DFT results

Q: What does hybrid DFT (HSE06) give for ordered Sc4ZrZn0.5Hg0.5 [I4/mmm, No. 139] (uniaxial strain ε = -2% along [110])?
A: The computed band gap is 0.00 eV.

Task: estimate the HSE06+D3(BJ) result for GaSe [P63/mmc, No. 194] (lattice fixed to that of GaS).
Answer: computed min. direct gap 2.637 eV
Experimentally, unstrained GaSe (P63/mmc) has a smallest direct gap of 1.97 eV (powder, diffuse reflectance).

Q: What does PET-MAD-S 1.6 (machine-learned potential) give for Mg3HgZn4S8 [P3m1]?
A: The mean atomic volume is 21.5 Å³/atom.

Q: What does DFT (r2SCAN) give for BaMgAsF [P4/nmm, No. 129] (lattice fixed to that of BaMgPF)?
A: The frequency of the lowest Γ-point optical mode (negative values denote imaginary frequencies) is 76.77 cm-1, the direction-averaged optical dielectric constant is 5.487 and the directionally averaged long-wavelength refractive index is 2.342.

Task: estimate the DFT (PBEsol) result for KLiBe2Sb2 [P-3m1].
Answer: elastic stiffness constant C13 13.25 GPa, elastic stiffness constant C33 51.86 GPa, elastic stiffness constant C44 14.61 GPa, Poisson's ratio (Hill) 0.237, longitudinal wave velocity of the polycrystalline aggregate 4.196 km/s and transverse elastic wave velocity in the polycrystal 2.462 km/s

Q: What does hybrid DFT (HSE06) give for ordered Mg0.4Cd0.6S0.6Se0.4 [R3m, No. 160] (ε_biax = -1.5% in the (0001) plane) (remark: without LO-TO splitting)?
A: The maximum zone-center phonon frequency (no LO-TO splitting) is 369 cm-1.

Q: What does DFT (PBEsol) give for ErWO4 [Cmmm]?
A: The mean atomic volume is 12.9 Å³/atom.

Q: What does DFT (PBEsol) give for CsNO3 [R3m, No. 160]?
A: The frequency of the lowest Γ-point optical mode (negative values denote imaginary frequencies) is 86.54 cm-1, the direction-averaged optical dielectric constant is 2.256, the directionally averaged long-wavelength refractive index is 1.502 and the linear birefringence (e-ray index minus o-ray index) is -0.185.
As measured, CsNO3 (hexagonal, P31) has a refractive index of 1.55.

Q: What does rigid-ion Morse (force field) give for B1 CaO (under an applied pressure of 4 GPa)?
A: The mean atomic volume is 13.2 Å³/atom.
Measurements on CaO (Fm-3m) at ambient pressure find a volume of 13.94 Å³/atom (298 K, diffraction).

Task: estimate the DFT (r2SCAN) result for Hf2InC MAX phase [P63/mmc].
Answer: a 3.315 Å, c-axis length 14.79 Å, ρ_calc 11.41 g cm⁻³, mean nearest-neighbour (NN) spacing 2.484 Å and d_min(In–any atom) 3.135 Å
Measurements on Hf2InC (P63/mmc) find a = 3.3, c = 14.73 Å (MAX phase) and a density of 11.57 g/cm³ (theoretical density from lattice parameters).

Task: estimate the hybrid DFT (HSE06) result for NaSnGaF6 [P3, No. 143] (remark: doubtful).
Answer: directional harmonic mean hole mass ⟨1/mh*⟩⁻¹ 5.022 m_e

Q: What does HSE06+D3(BJ) give for WTiS2Se2 [P3m1, No. 156]?
A: The formation energy per atom is -1.04 eV per atom.

Q: What does optPBE-vdW give for HfZrPtSe6 [P3m1, No. 156] (ε_biax = -0.5% in the (0001) plane)?
A: The computed band gap is 0.24 eV.

Task: estimate the r2SCAN+D4 result for Sr3CuAg2As3 [R32] (at 4 GPa).
Answer: mean atomic volume 22.7 Å³/atom

Task: estimate the hybrid DFT (HSE06) result for ordered Na2ZrSe1.5S1.5 [Cm, No. 8] (remark: doubtful).
Answer: directional harmonic mean hole mass ⟨1/mh*⟩⁻¹ 0.665 m_e

Task: estimate the DFT (PBEsol) result for BaCuAs [P-6m2, No. 187].
Answer: computed band gap 0.00 eV